We ran DFT (LDA) on silicon carbide (space group P3m1) and found that its V/N is 11 Å3/atom. Experimentally, SiC (R3m) has a volume of 10.34 Å³/atom (diffraction).